Simulation summary

| formula | symmetry | system | theory | remark | result | experiment |
|---|---|---|---|---|---|---|
| Zr2CSi | Pmn21 | - | PET-OMat-S (machine-learned potential) | doubtful: it relaxed to a cell whose proportions differ from the given one's by over 8% | VRH shear modulus G 60.02 GPa; Young's modulus E in the Hill approximation 151.7 GPa; Poisson's ratio νH in the Hill approximation 0.264; isotropic aggregate VP 5.819 km/s; transverse wave speed cT in a polycrystalline solid 3.296 km/s; Debye temperature from elastic constants 426.7 K | - |
| SnSi5Ge6 | P2 | neutral silicon interstitial, 24-atom simulation cell, with respect to the elemental phases | r2SCAN | - | energy of formation 4.2 eV | - |
| ScGaAlInN4 | Pm | cadmium incorporated on the scandium sublattice, 1/4 substitution | HISS | - | calculated E_LUMO − E_HOMO 1.825 eV; net magnetic moment of the simulation cell (spin only) 1 Bohr magnetons; maximum local spin moment 0.579 Bohr magnetons | - |
| Ce3InC | R-3m | germanium incorporated on the indium sublattice, 1/7 substitution | PBEsol | - | density of states within about 0.4 eV of the Fermi energy 2.916 states/eV per atom; spin polarization around the Fermi energy 31.49 %; net magnetic moment of the simulation cell (spin only) 10.21 Bohr magnetons; maximum local spin moment 0.387 Bohr magnetons | - |
| VGe2O6 | C2/c | - | r2SCAN | - | VRH shear modulus G 52.47 GPa; Young's modulus E in the Hill approximation 132.5 GPa; maximum local spin moment 0.848 Bohr magnetons; Poisson's ratio νH in the Hill approximation 0.263; isotropic aggregate VP 6.168 km/s; transverse wave speed cT in a polycrystalline solid 3.497 km/s | - |
| TiNb (110) | P4/mmm | 12.1-Å-thick slab | HSE06 | - | calculated energy gap 0.0 eV | - |
| SrIr4Zn8 | C2/m | neutral N interstitial, 26-atom cell | r2SCAN | - | maximum change in position of a host atom 0.185 Å | - |
| Bi4S3Te3 | Cm | - | r2SCAN+rVV10 | - | calculated width of the largest electronic gap close to EF 0.534 eV; calculated E_LUMO − E_HOMO 0.534 eV | Bi2Te1.5S1.5 (alloy, R-3m): band gap 0.2 eV (ARPES at 10-80 K) |
| AuGaTe3 (010) | P-1 | 19.2-Å-thick slab | HSE06 | doubtful: it includes the strain energy of another functional's geometry | surface energy per unit area 0.1 J/m² | - |
| KPF6 | R-3 | - | HSE06 | doubtful | calculated smallest direct gap 9.741 eV | - |
| ZrTe | P4/nmm | sheet, 1-layer | vdW-DF3-opt2 | - | electron work function 3.8 eV | - |
| TiCoNiGa | F-43m | - | PBEsol | - | C12 182.5 GPa; C44 109.7 GPa; maximum local spin moment 0.144 Bohr magnetons; Poisson's ratio νH in the Hill approximation 0.371 | - |
| In5Al2N3As4 | R3m | P substituting for As (site 4 of 4), 25% P | r2SCAN | - | lattice constant a 3.862 Å; c-axis length 66.94 Å; mean distance between the dopant and its 4 nearest neighbours 2.438 Å; ΔV/V (per-atom volumes) -1.589 % | - |
| W2S3Te | P2/m | sheet, 3 layers | HSE06+D3 | - | mean nearest-neighbour distance 2.440 Å; thickness t measured between outermost atomic centres 16.68 Å; mean layer spacing 6.596 Å | - |
| AgS2 | Pa-3 | neutral silver-on-sulfur antisite defect, 24-atom supercell | HSE03 | - | density of states within about 0.4 eV of the Fermi energy 0.397 states/eV per atom | - |
| HfSnS2Te2 | P2/m | - | r2SCAN+D3(BJ) | - | mean layer spacing 6.536 Å | - |